First-principles data

compound & symmetry & system & functional & result & expt. \\
\hline
ε-zirconium dihydride & - & - & GGA-PBEsol & lattice constant a 3.523 Å; lattice constant c 4.313 Å; density 5.784 g/cm³; mean distance to the nearest neighbour 2.065 Å; shortest distance from Zr to its first shell of neighbours 2.065 Å; longest distance from Zr to its first shell of neighbours 2.065 Å & a = 3.52, c = 4.45 Å (tetragonal), density = 5.6 g/cm³ (298 K) \\
ordered HgS0.2Se0.8 & R3m & +1% uniaxial strain along [0001] & GGA-PBEsol & lattice constant a 4.295 Å; lattice constant c 53.34 Å; density 7.898 g/cm³; mean distance to the nearest neighbour 2.629 Å; shortest distance from Se to its first shell of neighbours 2.655 Å; longest distance from Se to its first shell of neighbours 2.674 Å & - \\
Sr3P4 & Fdd2 & - & r²SCAN & lattice constant a 14.33 Å; lattice constant b 17.43 Å; lattice constant c 5.861 Å; density 3.509 g/cm³; mean distance to the nearest neighbour 2.583 Å & a = 14.3, b = 17.372, c = 5.839 Å (diffraction, on the paper's own axes) \\
lanthanum copper oxyselenide & P4/nmm & +2% biaxial strain in the (001) plane & GGA-PBE & lattice constant a 4.156 Å; lattice constant c 8.654 Å; density 6.608 g/cm³; mean distance to the nearest neighbour 2.468 Å; shortest distance from Se to its first shell of neighbours 2.536 Å; longest distance from Se to its first shell of neighbours 2.536 Å & unstrained LaCuOSe (P4/nmm): a = 4.067, c = 8.797 Å (powder, X-ray diffraction) \\
ordered Ge0.75Si0.25 & R3m & - & GGA-PBE & lattice constant a 4.013 Å; lattice constant c 19.66 Å; density 4.470 g/cm³; mean distance to the nearest neighbour 2.440 Å & - \\
CoNi2Al3 & P4/mmm & - & GGA-PBEsol & lattice constant a 2.828 Å; lattice constant c 8.733 Å; density 6.116 g/cm³; mean distance to the nearest neighbour 2.469 Å; shortest distance from Ni to its first shell of neighbours 2.477 Å; longest distance from Ni to its first shell of neighbours 2.483 Å & - \\
BiSbSeTe2 & - & nanosheet, +1.5% uniaxial strain along a shortest lattice vector & GGA-PBEsol & lattice constant a 4.272 Å; lattice constant b 7.280 Å; mean distance to the nearest neighbour 2.975 Å; height between the outermost atoms 7.088 Å; shortest distance from Bi to its first shell of neighbours 3.029 Å; longest distance from Bi to its first shell of neighbours 3.055 Å & - \\
zinc metasilicate & Ibam & +1% uniaxial strain along [010] & GGA-PBEsol & lattice constant a 9.312 Å; lattice constant b 11.03 Å; lattice constant c 5.487 Å; density 3.335 g/cm³; mean distance to the nearest neighbour 1.692 Å; shortest distance from O to its first shell of neighbours 1.629 Å & unstrained ZnSiO3 (amorphous): density = 3.86 g/cm³ (glass) \\
rutile titania & - & - & GGA-PBEsol & lattice constant a 4.591 Å; lattice constant c 2.939 Å; density 4.281 g/cm³; mean distance to the nearest neighbour 1.942 Å; shortest distance from Ti to its first shell of neighbours 1.942 Å; longest distance from Ti to its first shell of neighbours 1.977 Å & a = 4.593, c = 2.961 Å (rutile), density = 4.25 g/cm³ (rutile, from X-ray cell) \\
VTaO4 & I-4m2 & - & GGA-PBEsol & lattice constant a 3.873 Å; lattice constant c 9.656 Å; density 6.784 g/cm³; mean distance to the nearest neighbour 1.975 Å; shortest distance from V to its first shell of neighbours 1.981 Å; longest distance from V to its first shell of neighbours 2.057 Å & - \\
Ru2CoNi2Si10 & R3m & at 12 GPa & r²SCAN & lattice constant a 3.740 Å; lattice constant c 47.62 Å; density 5.693 g/cm³; mean distance to the nearest neighbour 2.278 Å; shortest distance from Co to its first shell of neighbours 2.217 Å; longest distance from Co to its first shell of neighbours 2.297 Å & - \\
In2AlN3 & Cmc21 & -1% uniaxial strain along [010] & GGA-PBEsol & lattice constant a 10.22 Å; lattice constant b 5.802 Å; lattice constant c 5.459 Å; density 6.128 g/cm³; mean distance to the nearest neighbour 1.980 Å; shortest distance from In to its first shell of neighbours 2.147 Å & - \\
ordered Ga0.5Al0.5N & P3m1 & - & GGA-PBE & lattice constant a 3.173 Å; lattice constant c 15.41 Å; density 4.625 g/cm³; mean distance to the nearest neighbour 1.926 Å; shortest distance from Al to its first shell of neighbours 1.908 Å; longest distance from Al to its first shell of neighbours 1.924 Å & - \\
YRu2P2 & I4/mmm & +1% uniaxial strain along [001] & r²SCAN & lattice constant a 4.024 Å; lattice constant c 9.666 Å; density 7.488 g/cm³; mean distance to the nearest neighbour 2.490 Å; shortest distance from Ru to its first shell of neighbours 2.338 Å; longest distance from Ru to its first shell of neighbours 2.338 Å & - \\
Cs4GaVP4 & I222 & - & DFT-LDA & lattice constant a 5.935 Å; lattice constant b 7.472 Å; lattice constant c 13.88 Å; density 4.189 g/cm³; mean distance to the nearest neighbour 2.701 Å & - \\
ZrS2 & P-3m1 & -1% biaxial strain in the (0001) plane & PBE+D3(BJ) & lattice constant a 3.597 Å; lattice constant c 5.739 Å; density 4.011 g/cm³; mean distance to the nearest neighbour 2.549 Å; shortest distance from Zr to its first shell of neighbours 2.549 Å; longest distance from Zr to its first shell of neighbours 2.549 Å & unstrained ZrS2 (hexagonal, P-3m1): a = 3.687, c = 5.862 Å, density = 3.82 g/cm³ (theoretical density) \\
rutile germanium oxide & - & +1.5% uniaxial strain along [001] & GGA-PBEsol & lattice constant a 4.403 Å; lattice constant c 2.930 Å; density 6.118 g/cm³; mean distance to the nearest neighbour 1.899 Å; shortest distance from O to its first shell of neighbours 1.899 Å; longest distance from O to its first shell of neighbours 1.905 Å & unstrained GeO2 (P42/mnm): a = 4.396 Å (298 K, X-ray powder diffraction); unstrained GeO2 (rutile, P42/mnm): density = 6.286 g/cm³ (293 K, X-ray) \\
InGa2AlSb4 & Pmm2 & -1.5% biaxial strain in the (100) plane & GGA-PBEsol & lattice constant a 4.450 Å; lattice constant b 4.342 Å; lattice constant c 12.25 Å; density 5.389 g/cm³; mean distance to the nearest neighbour 2.657 Å; shortest distance from Sb to its first shell of neighbours 2.637 Å & - \\
Eu3Cu3Bi4 & I-43d & - & PBE+U & lattice constant a 10.24 Å & - \\
ordered W0.5Mo0.5 & Cmme & -0.8% biaxial strain in the (001) plane & GGA-PBEsol & lattice constant a 3.114 Å; lattice constant b 4.410 Å; lattice constant c 8.960 Å; density 15.10 g/cm³; mean distance to the nearest neighbour 2.699 Å; shortest distance from W to its first shell of neighbours 2.699 Å & - \\
defect chalcopyrite mercury thiogallate & - & - & GGA-PBEsol & lattice constant a 5.511 Å; lattice constant c 10.23 Å; density 5.004 g/cm³; mean distance to the nearest neighbour 2.322 Å; shortest distance from Ga to its first shell of neighbours 2.286 Å; longest distance from Ga to its first shell of neighbours 2.288 Å & a = 5.49 Å, density = 5 g/cm³ (defect chalcopyrite) \\
NbSiC2 & P3m1 & -1.6% biaxial strain in the (0001) plane & GGA-PBE & lattice constant a 3.166 Å; lattice constant c 11.13 Å; density 4.983 g/cm³; mean distance to the nearest neighbour 1.962 Å; shortest distance from C to its first shell of neighbours 1.912 Å; longest distance from C to its first shell of neighbours 2.083 Å & - \\
GaB5N4P2 & Amm2 & at 1.5 GPa & PBE+D3(BJ) & lattice constant a 6.317 Å; lattice constant b 2.813 Å; lattice constant c 15.09 Å; density 2.994 g/cm³; mean distance to the nearest neighbour 1.569 Å; shortest distance from P to its first shell of neighbours 1.722 Å & - \\
Pb2GaVO6 & P4/mmm & at 12 GPa & GGA-PBE & lattice constant a 3.832 Å; lattice constant c 7.701 Å; density 9.265 g/cm³; mean distance to the nearest neighbour 2.030 Å; shortest distance from Pb to its first shell of neighbours 2.629 Å; longest distance from Pb to its first shell of neighbours 2.807 Å & - \\
Pb2Si6CGe7 & P3m1 & at 1 GPa & GGA-PBEsol & lattice constant a 3.886 Å; lattice constant c 26.36 Å; density 5.314 g/cm³; mean distance to the nearest neighbour 2.342 Å; shortest distance from C to its first shell of neighbours 1.897 Å; longest distance from C to its first shell of neighbours 1.897 Å & - \\
silver antimony selenide & P3m1 & at 4 GPa & GGA-PBEsol & lattice constant a 4.589 Å; lattice constant c 5.824 Å; density 6.059 g/cm³; mean distance to the nearest neighbour 2.578 Å; shortest distance from Ag to its first shell of neighbours 2.611 Å; longest distance from Ag to its first shell of neighbours 2.668 Å & AgSbSe2 (halite, Fm-3m) at ambient pressure: density = 6.6 g/cm³ \\
VAl3O6 & R3 & - & GGA-PBE & lattice constant a 4.888 Å; lattice constant c 13.30 Å; density 4.125 g/cm³; mean distance to the nearest neighbour 1.887 Å; shortest distance from O to its first shell of neighbours 1.859 Å; longest distance from O to its first shell of neighbours 2.077 Å & - \\
Ga6AlP3As4 & R3m & - & GGA-PBEsol & lattice constant a 3.937 Å; lattice constant c 67.53 Å; density 4.605 g/cm³; mean distance to the nearest neighbour 2.395 Å & - \\
CuMnF5 & P21/c & - & PBE+U & lattice constant a 5.197 Å; lattice constant b 9.950 Å; lattice constant c 7.399 Å; β of the conventional cell 107.7 ° & - \\
Fe2Ni & C2/m & -1% biaxial strain in the (001) plane & GGA-PBEsol & lattice constant a 12.80 Å; lattice constant b 2.423 Å; lattice constant c 4.367 Å; density 8.771 g/cm³; mean distance to the nearest neighbour 2.423 Å; shortest distance from Fe to its first shell of neighbours 2.423 Å & - \\
NiAgCuAl & F-43m & - & GGA-PBEsol & lattice constant a 5.937 Å; density 8.162 g/cm³; mean distance to the nearest neighbour 2.571 Å & - \\
HfZr4CN4 & R-3m & +4.5% uniaxial strain along [0001] & DFT-LDA & lattice constant a 3.173 Å; lattice constant c 41.12 Å; density 8.493 g/cm³; mean distance to the nearest neighbour 2.271 Å; shortest distance from Hf to its first shell of neighbours 2.246 Å; longest distance from Hf to its first shell of neighbours 2.246 Å & - \\